At the r2SCAN level, hexagonal dilithium peroxide shows a unit-cell parameter a of 3.105 Å, a unit-cell edge length c of 7.580 Å, a D_calc of 2.408 g/cm³, a mean NN distance of 1.786 Å, a shortest Li–neighbor distance in the first coordination shell of 1.951 Å and a maximum first-shell Li–neighbour separation r_max of 2.117 Å. Measurements on it find a = 3.183, c = 7.726 Å (diffraction) and a density of 2.297 g/cm³.

According to r2SCAN, cubic Ba₂ZnIn in Fm3̄m has a unit-cell parameter a of 8.376 Å, a D_calc of 5.141 g/cm³ and a mean NN distance of 3.627 Å.

According to r2SCAN, Be4IrAl in F-43m has a unit-cell parameter a of 6.094 Å, a D_calc of 7.490 g/cm³ and a mean NN distance of 2.277 Å.

At the r2SCAN level, B-type scandium sesquioxide in C2/m (uniaxial strain ∥ [001]: +0.75%) shows a unit-cell parameter a of 13.21 Å, a b lattice parameter of 3.190 Å, a unit-cell edge length c of 8.056 Å, a D_calc of 4.121 g/cm³, a mean NN distance of 2.072 Å and a shortest O–neighbor distance in the first coordination shell of 2.036 Å. Experimentally, unstrained Sc2O3 (monoclinic, C2/m) has a density of 4.163 g/cm³.